Simulation summary

compound & space group & case & theory & remark & result & expt. \\
\hline
K2TaSbO6 & P4/mmm & - & GGA-PBEsol & doubtful & hole mass (harmonic mean over directions) 1.209 m_e & - \\
SnHfSr$_{2}$O$_{6}$ & P4/m & - & SevenNet-l3i5 (machine-learned potential) & without LO-TO splitting & highest zone-center phonon frequency 745 cm⁻¹ & - \\
SnS2 & I-42d & - & r2SCAN+D3(BJ) & - & volume 27.1 Å³ per atom & - \\
4H-silicon carbide & - & (11$\bar{2}$0)-plane biaxial strain: +2% & GW (G0W0@PBEsol) & - & theoretical band gap 2.81 eV & unstrained SiC (4H, P63mc): band gap = 3.28 eV \\
GaP (gallium(III) phosphide) & - & - & GGA-PBE & - & volume 21.0 Å³ per atom & volume = 20.24 Å³/atom (diffraction) \\
CuKH$_{3}$ & I4/mcm & (001)-plane biaxial strain: +3% & GGA-PBE & - & lattice constant a 6.068 Å; lattice constant c 6.972 Å; density 2.734 g/cm³; mean distance to the nearest neighbour 1.856 Å; shortest distance from H to its first shell of neighbours 1.572 Å; longest distance from H to its first shell of neighbours 1.743 Å & - \\
NiCo$_{2}$Ir & P$\bar{6}$m2 & - & GGA-PBEsol & - & net magnetic moment 1.11 μB per atom & - \\
NbWS$_{4}$ & P$\bar{6}$m2 & - & rev-vdW-DF2 & doubtful: it includes the strain energy of another functional's geometry & formation energy -1.05 eV per atom & - \\
cubic tin monotelluride & - & - & r2SCAN0 & - & theoretical band gap 0.92 eV & band gap = 0.18 eV \\
ordered HgS$_{0.625}$Se$_{0.375}$ & P3m1 & - & Stillinger-Weber (force field) & - & elastic constant C44 19.80 GPa & - \\
MnSe (manganese(II) selenide) & P6$_{3}$mc & - & RPBE & not the ground state & largest spin moment on one atom 4.367 μB & - \\
PdTe$_{2}$ (palladium ditelluride) & P$\bar{3}$m1 & under an applied pressure of 3 GPa & PET-MAD-S 1.6 (machine-learned potential) & - & volume 23.9 Å³ per atom & PdTe2 (P-3m1) at ambient pressure: volume = 23.90 Å³/atom (113 K, diffraction) \\
TaMo & Cmmm & +2.25% biaxial strain in the (100) plane & GGA-PBE & - & lattice constant a 3.177 Å; lattice constant b 4.765 Å; lattice constant c 4.581 Å; density 13.26 g/cm³; mean distance to the nearest neighbour 2.788 Å; shortest distance from Mo to its first shell of neighbours 2.788 Å & - \\
TiHfSr$_{2}$O$_{6}$ & I4/m & (001)-plane biaxial strain: -1% & GGA-PBEsol & - & strain normal to the (001) plane 0.630 % & - \\
GaInNSb & P3m1 & (0001)-plane biaxial strain: +3% & GGA-PBEsol & - & theoretical band gap 0.00 eV & - \\
SiO2 & Imma & +1.6% biaxial strain in the (100) plane & GGA-PBE & doubtful & hole mass (harmonic mean over directions) 1.919 m_e & - \\
MgZnSe2 & P3m1 & - & GGA-PBE & - & mean electron effective mass 0.13 electron masses & - \\
Al$_{2}$ScYO$_{6}$ & Imm2 & - & HSE & - & theoretical band gap 5.65 eV & - \\
CuPt-ordered Ga$_{0.5}$Al$_{0.5}$As & - & under an applied pressure of 1 GPa & r²SCAN & - & lattice constant a 3.994 Å; lattice constant c 19.56 Å; density 4.544 g/cm³; mean distance to the nearest neighbour 2.445 Å; shortest distance from Ga to its first shell of neighbours 2.447 Å; longest distance from Ga to its first shell of neighbours 2.449 Å & - \\
Zr$_{3}$N$_{2}$O$_{3}$ & Cmcm & ε_[001] = +1%, uniaxial & GGA-PBEsol & - & volume 14.2 Å³ per atom & - \\
WMgZn$_{2}$O$_{6}$ & I4/m & - & r²SCAN & doubtful & hole mass (harmonic mean over directions) 5.577 m_e & - \\
Zr5Te2Se2 & C2/m & -1% biaxial strain in the (100) plane & DFT-LDA & - & density of states within about 0.2 eV of the Fermi level 0.601 states/eV per atom; energy relative to the unstrained cell 1.761 meV/atom; mean in-plane stress, positive in tension -1.306 GPa & - \\
B2 CoAl & Pm-3m & -0.5% biaxial strain in the (001) plane & EAM (force field) & - & volume 13.1 Å³ per atom & - \\
ordered Ge$_{0.25}$Si$_{0.75}$ & P$\bar{4}$m2 & +3.6% biaxial strain in (100), no Poisson relaxation & r²SCAN & - & lowest optical phonon at the zone centre (negative if imaginary) 143.2 cm⁻¹ & - \\